Compound; Symmetry; System; Functional; Remark; Theoretical E_gap [eV]; lab value
(001) pyrite-type OsSe₂ surface; -; film 8.9 angstroms in thickness; GGA-PBEsol; -; 0.27; -
akimotoite (MgSiO3); R-3; (10-11) surface, 3.9 Å film; DFT-LDA; -; 2.90; bulk MgSiO3 (enstatite, Pbca): band gap 8.8 eV (300 K, normal-incidence specular reflectance)
monoclinic In₄GaAlAs₆; No. 8; -; HSEsol; -; 0.44; -
(11-20) rhombohedral CdSnPAs surface; No. 160; film 8.5 angstroms in thickness; GGA-PBE; -; 0.41; -
hexagonal V₂NbN₃; No. 189; -; GGA-PBE; -; 0.00; -
(11-20) hexagonal ScY₂AlO₆ surface; No. 187; film 3.5 angstroms in thickness; HSEsol; -; 4.99; -
monoclinic WMoSe₄; No. 12; sheet, 2 ML; PBE0@PBE; -; 2.35; Mo0.5W0.5Se2 (monolayer, P63/mmc): optical gap 1.57 eV (monolayer, 300 K, photoluminescence)
(11-20) rhombohedral In₄NPAs₂ surface; No. 160; film 6.1 angstroms in thickness; GGA-PBEsol; -; 0.54; -
monoclinic HfSSe; No. 10; -; optB88-vdW; -; 0.64; -
rhombohedral GeTiO₃; No. 148; sheet, 2 ML; HSE; -; 2.33; -
RuGe; Pm-3m; (110) surface, 10.6 Å film; GGA-PBEsol; -; 0.00; bulk RuGe (B20 cubic, P213): band gap 0.15 eV (ceramic, electrical resistivity)
Hf; -; (10-10) film, thickness ~11 Å, W replacing the outermost Hf atoms; GGA-PBE; -; 0.00; -
monoclinic MoReS₄; No. 8; -; rev-vdW-DF2; -; 0.00; -
(11-20) rhombohedral Ga₂S₃ surface; No. 148; film 9.3 angstroms in thickness; GGA-PBEsol; doubtful: the cells may differ in a second way, such as a distortion that only some of them made, so their differences needn't come from the stated change; 1.10; bulk Ga2S3 (Cc): band gap 2.8 eV
orthorhombic ZrTaWMoAl₁₂; No. 25; -; AM05; -; 0.00; -
(11-20) CuPt-ordered In₂PAs surface; -; film 8.6 angstroms in thickness; HSEsol; -; 1.60; -
hexagonal SiC; No. 187; sheet, 2 ML; GLLB-SC; -; 3.79; bulk SiC (6H, P63mc): band gap 2.9 eV (298 K)
InTe; -; sheet; GGA-PBE; -; 1.40; -
α-GeS; -; sheet, 2 ML; HSE06@PBE; -; 2.03; GeS (Pnma): band gap 1.6 eV (nanostructure, 60 layers, absorption edge)
(100) orthorhombic RhCo surface; No. 59; film 5.2 angstroms in thickness; r²SCAN; -; 0.00; -
rhombohedral SnPS₃; No. 148; sheet, 1 monolayer; rev-vdW-DF2; -; 1.70; -
monoclinic Sc₃In₂GaN₆; No. 12; -; r²SCAN; -; 0.94; -
(11-20) rhombohedral ZnInAlO₄ surface; No. 160; film 6.6 angstroms in thickness; WC; -; 1.74; -
CsBiF6; R-3; (11-20) surface, 12.4 Å film; GGA-PBE; -; 2.86; -
tetragonal ZrTiO₄; No. 119; -; HSEsol; -; 3.71; ZrTiO4 (alloy, Pbcn): band gap 3.65 eV (diffuse reflectance at room temperature)
rhombohedral InGaSSe; No. 160; sheet, 3 ML; optB86b-vdW; -; 0.90; -
MoSi2-type Cr₂Al; -; -; r²SCAN; -; 0.00; -
rhombohedral Lu₂GaAlO₆; No. 146; -; GGA-PBE; -; 4.06; -
monoclinic NaLi₃V₄O₁₂; No. 5; -; HSE; -; 4.60; -
pyrite-type MgF₂; -; -; GGA-PBE; -; 6.73; MgF2 (P42/mnm): band gap 12.4 eV (reflectance)
Na₃PS₄; -; (001) film, slab thickness of about 14 Å, surface indexed in the ordered cell; WC; -; 2.37; -
In₈Te₄SeS₃; -; sheet; HSE; -; 1.69; -